Simulation summary

compound & space group & system & functional & remark & result & observed \\
\hline
Ga2S3 & Cm & - & DFT-LDA & - & E_f -0.8 eV atom⁻¹ & Ga2S3 (Cc): formation enthalpy = -516.3 kJ/mol (298 K) \\
Mg2NiAu3 & R-3m & - & PET-OMat-S (machine-learned potential) & - & Hill shear modulus 36.59 GPa; E_VRH 98.51 GPa; elastic stiffness coefficient c11 164.8 GPa; elastic stiffness coefficient c12 92.11 GPa; elastic stiffness coefficient c13 70.48 GPa; elastic stiffness coefficient c33 166.3 GPa & - \\
CsRbSn2O3 & R-3m & - & DFT (PBEsol) & - & minimum optical phonon frequency ω_min at the Γ point (imaginary modes negative) 43.76 cm⁻¹ & - \\
Sc5Al3N8 & P4mm & - & HSE06 hybrid DFT & - & theoretical minimum direct band gap 1.273 eV & - \\
MoPt3 & Pmmn & - & OFR2 & - & cell volume per atom 15 Å³ per atom & - \\
Hf5AlC2 & P-6m2 & - & PET-OMAD-S (machine-learned potential) & - & elastic stiffness coefficient c44 60.79 GPa; polycrystalline Poisson's ratio ν (Hill average) 0.253; longitudinal sound velocity vl (polycrystalline) 4.328 km s⁻¹; polycrystalline shear wave velocity 2.489 km s⁻¹; Debye temperature from elastic constants 320.5 K & - \\
monoclinic wolframite ScNbO4 & - & +3% biaxial strain in the (001) plane, other dimensions held & r2SCAN meta-GGA & - & static εr 31 & - \\
CdZn4Se4Te & R3m & +1.6% biaxial strain in the (11-20) plane & M08-HX & - & theoretical VBM–CBM gap 3.0 eV & - \\
SrPdSb & P-6m2 & - & HSE06 hybrid DFT & - & E_f -1.0 eV atom⁻¹ & - \\
CaRuZn & Imma & - & DFT-LDA & - & cell volume per atom 17 Å³ per atom & - \\
Sn2GeSi & Fmm2 & -0.5% biaxial strain in the (100) plane & r2SCAN meta-GGA & - & electronic DOS in a window of about ±0.2 eV centered on the Fermi energy 0.071 states/eV per atom; strain energy 0.498 meV/atom; half-trace of the in-plane stress tensor (compression negative) -0.494 GPa & - \\
ZnSnF6 & R-3 & +3% biaxial strain in the (0001) plane, other dimensions held & DD-RSH-CAM & - & theoretical VBM–CBM gap 10.8 eV & - \\
RbCdBiF6 & P312 & - & PET-MAD-S 1.6 (machine-learned potential) & - & Hill shear modulus 7.85 GPa; E_VRH 21.31 GPa; elastic stiffness coefficient c11 50.04 GPa; elastic stiffness coefficient c12 37.00 GPa; elastic stiffness coefficient c13 17.14 GPa; elastic stiffness coefficient c33 20.90 GPa & - \\
SrAg2S2 & P-3m1 & - & PET-OMAD-S (machine-learned potential) & without LO-TO splitting & highest-frequency Γ mode without LO–TO splitting 261 cm⁻¹ & - \\
monoclinic Cu2SiS3 & Cc & - & r2SCAN meta-GGA & - & shortest Si–neighbor distance in the first coordination shell 2.098 Å; longest Si–neighbour distance in the first coordination sphere 2.247 Å & - \\
zircon-type ScVO4 & - & at 8 GPa & HSE06 hybrid DFT & without LO-TO splitting & highest-frequency Γ mode without LO–TO splitting 1004 cm⁻¹ & ScVO4 (I41/amd) at ambient pressure: highest zone-centre phonon = 914.2 cm⁻¹ (powder, Raman) \\
Ba2AgCu & R3m & -1% biaxial strain in the (11-20) plane & HSE06 hybrid DFT & - & cell volume per atom 40 Å³ per atom & - \\
TiPt2Al & Fm-3m & - & EAM (force field) & without LO-TO splitting & highest-frequency Γ mode without LO–TO splitting 225 cm⁻¹ & - \\
β-cristobalite-type GeO2 & I-42d & +1.2% uniaxial strain along [001] & PET-MAD-S 1.6+D3(BJ) (machine-learned potential) & - & cell volume per atom 16 Å³ per atom & unstrained GeO2 (P42/mnm): volume = 9.26 Å³/atom (diffraction) \\
PtSiS3 & C2/m & - & r2SCAN+rVV10 & - & cell volume per atom 21 Å³ per atom & - \\
MgNbRh2 & P4/mmm & - & PET-OMat-S (machine-learned potential) & - & cell volume per atom 16 Å³ per atom & - \\
Cs4H4TeS3 & Cm & - & DFT (PBEsol) & - & minimum optical phonon frequency ω_min at the Γ point (imaginary modes negative) 21.19 cm⁻¹; average ε∞ 4.366; orientationally averaged refractive index in the long-wavelength limit 2.090 & - \\
K2WO4 & Fd-3m & - & HSE06 hybrid DFT & - & theoretical VBM–CBM gap 6.5 eV & - \\
GdZnAsO & R-3m & - & SevenNet-0 (machine-learned potential) & - & minimum optical phonon frequency ω_min at the Γ point (imaginary modes negative) 54.74 cm⁻¹ & - \\